{"formula": "Cu1 F8 Mn2 Sr1", "sg": "Cmmm, orthorhombic", "xc": "MACE-MPA-0 (machine-learned potential)", "bulk modulus B_0 [GPa]": 64}
{"formula": "γ-CuI", "sg": "F-43m, cubic", "xc": "PET-MAD-S 1.6 (machine-learned potential)", "bulk modulus B_0 [GPa]": 46, "observed": "bulk modulus = 36.6 GPa (powder, high-pressure neutron diffraction)"}
{"formula": "ZnTiN2", "sg": "I41/amd", "xc": "PET-MAD-S 1.6 (machine-learned potential)", "bulk modulus B_0 [GPa]": 203}
{"formula": "BaAlTe2F", "sg": "P4/mmm", "xc": "DFT-PBEsol", "bulk modulus B_0 [GPa]": 53}
{"formula": "Al4 Ga2 N3 P3", "sg": "P3m1, trigonal", "xc": "PET-MAD-S 1.6 (machine-learned potential)", "bulk modulus B_0 [GPa]": 122}
{"formula": "Re1 V4", "sg": "I4/m, tetragonal", "xc": "PET-OMat-S (machine-learned potential)", "bulk modulus B_0 [GPa]": 208}
{"formula": "ordered HgCuS1.5Te0.5", "sg": "Cm, monoclinic", "xc": "PET-OMAD-S (machine-learned potential)", "bulk modulus B_0 [GPa]": 64}
{"formula": "Lu2S2Te", "sg": "P-3m1", "xc": "PET-OMat-S (machine-learned potential)", "bulk modulus B_0 [GPa]": 67}
{"formula": "La2 Rh3 Zn1", "sg": "R-3m, rhombohedral", "xc": "DFT-HSE06", "bulk modulus B_0 [GPa]": 111}
{"formula": "Co3 Sc4", "sg": "R-3m, rhombohedral", "case": "same cell size and shape as Sc4Ir3", "xc": "DFT-r2SCAN", "bulk modulus B_0 [GPa]": 62}
{"formula": "ZrTl6", "sg": "Fm-3m", "xc": "DFT (LDA)", "bulk modulus B_0 [GPa]": 59}
{"formula": "Pb3SeO6", "sg": "R-3", "xc": "DFT-PBEsol", "bulk modulus B_0 [GPa]": 91}
{"formula": "Ca3 O6 Se1", "sg": "R-3, rhombohedral", "xc": "SevenNet-l3i5 (machine-learned potential)", "bulk modulus B_0 [GPa]": 106}
{"formula": "F2 H1 K1", "sg": "P63/mmc, hexagonal", "xc": "DFT-r2SCAN", "bulk modulus B_0 [GPa]": 25, "observed": "F2 H1 K1 (I4/mcm): bulk modulus = 25.1 GPa (powder)"}
{"formula": "Ag2 Ba1 Pb1 Si1", "sg": "I4mm, tetragonal", "xc": "PET-OMat-S (machine-learned potential)", "bulk modulus B_0 [GPa]": 49}
{"formula": "Ti2SiCrC4", "sg": "P3m1", "case": "on the lattice of Ti2SiMoC4", "xc": "DFT-PBEsol", "bulk modulus B_0 [GPa]": 157}
{"formula": "FePd4In5", "sg": "P4/mmm", "xc": "SevenNet-l3i5 (machine-learned potential)", "bulk modulus B_0 [GPa]": 113}
{"formula": "Hf1 Li1 Pd2", "sg": "Fm-3m, cubic", "xc": "DFT-PBEsol", "bulk modulus B_0 [GPa]": 133}
{"formula": "Co2 Fe5 Sn1", "sg": "I4/mmm, tetragonal", "xc": "DFT-r2SCAN", "bulk modulus B_0 [GPa]": 160}
{"formula": "Al3 As7 Ga3 In1", "sg": "R3m, rhombohedral", "xc": "DFT-r2SCAN", "bulk modulus B_0 [GPa]": 71}
{"formula": "Cu1 Ni3 Pt4", "sg": "P4/mmm, tetragonal", "xc": "MACE-MPA-0 (machine-learned potential)", "bulk modulus B_0 [GPa]": 206}
{"formula": "ScPd2Sb", "sg": "Immm", "xc": "PET-OMat-S (machine-learned potential)", "bulk modulus B_0 [GPa]": 115}
{"formula": "I1 Te2", "sg": "C2/m, monoclinic", "xc": "r²SCAN+D3(BJ)", "bulk modulus B_0 [GPa]": 18}
{"formula": "B12 Ta1", "sg": "Fm-3m, cubic", "xc": "DFT-PBEsol", "bulk modulus B_0 [GPa]": 251}
{"formula": "ordered ZrNBr0.5I0.5", "sg": "Pmm2, orthorhombic", "xc": "PET-OMAD-S+D3(BJ) (machine-learned potential)", "bulk modulus B_0 [GPa]": 49}
{"formula": "Ti2BiAs", "sg": "R-3m", "case": "on the lattice of Zr2BiAs", "xc": "PET-MAD-S 1.6 (machine-learned potential)", "bulk modulus B_0 [GPa]": 51}
{"formula": "Sr4CoAg3", "sg": "R-3m", "xc": "DFT-PBEsol", "remark": "not the ground state", "bulk modulus B_0 [GPa]": 32}
{"formula": "Ga1 Mg1 Pt4 Y2", "sg": "P-3m1, trigonal", "xc": "PET-OMat-S (machine-learned potential)", "bulk modulus B_0 [GPa]": 115}
{"formula": "MnNi5", "sg": "Cmmm", "xc": "MACE-MPA-0 (machine-learned potential)", "bulk modulus B_0 [GPa]": 184}
{"formula": "Hf1 In5 Ir1", "sg": "P4/mmm, tetragonal", "xc": "DFT-PBEsol", "bulk modulus B_0 [GPa]": 98}
{"formula": "CrIr2Ni9", "sg": "P4/mmm", "xc": "SevenNet-l3i5 (machine-learned potential)", "bulk modulus B_0 [GPa]": 232}
{"formula": "ordered Zn0.4Cd0.6Se0.2Te0.8", "sg": "Cm, monoclinic", "xc": "PET-MAD-S 1.6 (machine-learned potential)", "bulk modulus B_0 [GPa]": 43}